{"formula": "monoclinic ScIn3N4", "sg": "Cm, #8", "xc": "PBE", "electron effective mass [m_0]": 0.13}
{"formula": "rock-salt niobium carbide", "sg": "Fm-3m, #225", "case": "(001) in-plane biaxial strain of +0.8%", "xc": "MEAM (force field)", "average volume per atom [Å³ per atom]": 12.0, "measured": "unstrained NbC (Fm-3m): volume = 11.16 Å³/atom (diffraction)"}
{"formula": "hexagonal Nd3MnAlS7", "sg": "P6_3, #173", "xc": "PBE", "a-axis lattice constant [angstrom]": 10.01, "lattice parameter c [angstrom]": 6.138, "measured": "a = 9.923, c = 6.07 Å"}
{"formula": "NaBaZrTaO6", "sg": "F-43m", "xc": "LDA", "lowest optical phonon frequency at Γ (imaginary shown as negative) [cm⁻¹]": -70.90, "direction-averaged optical dielectric constant": 4.963, "long-wavelength index of refraction (isotropic average)": 2.228, "birefringence Δn (n_e − n_o)": 0.000}
{"formula": "PbTa2O6", "sg": "R3", "xc": "PBEsol", "electron effective mass [m_0]": 1.06}
{"formula": "orthorhombic Nb2TaVO8", "sg": "Cmm2, #35", "xc": "HSEsol", "remark": "not the ground state", "calculated bandgap energy [eV]": 0.00}
{"formula": "orthorhombic BePbF4", "sg": "Pnma, #62", "xc": "r2SCAN", "remark": "doubtful", "hole effective mass (harmonic mean over directions) [m_0]": 2.183}
{"formula": "Bi4SeTe5", "case": "two-dimensional (2D) nanosheet", "xc": "PBEsol", "remark": "doubtful: the k-points may have missed a band edge, or a crossing of bands", "ionization energy [eV]": 5.40}
{"formula": "rhombohedral scandium oxide (Sc2O3)", "sg": "R3m, #160", "xc": "PBEsol", "average volume per atom [Å³ per atom]": 12.1, "measured": "Sc2O3 (Ia-3): volume = 11.92 Å³/atom (diffraction)"}
{"formula": "orthorhombic Mg2PbSnS4", "sg": "Cmmm, #65", "xc": "PET-OMAD-S (machine-learned potential)", "compression modulus [GPa]": 63}
{"formula": "tetragonal DyY2O4Cl", "sg": "P4/mmm, #123", "xc": "PBE", "calculated bandgap energy [eV]": 0.30}
{"formula": "monoclinic YSc2AlN4", "sg": "P2/m, #10", "xc": "PBEsol", "a-axis lattice constant [angstrom]": 5.505, "b [angstrom]": 3.180, "lattice parameter c [angstrom]": 5.543, "mass per unit volume [g cm⁻³]": 4.765, "mean NN distance [angstrom]": 2.212, "conventional-cell β [°]": 109.9}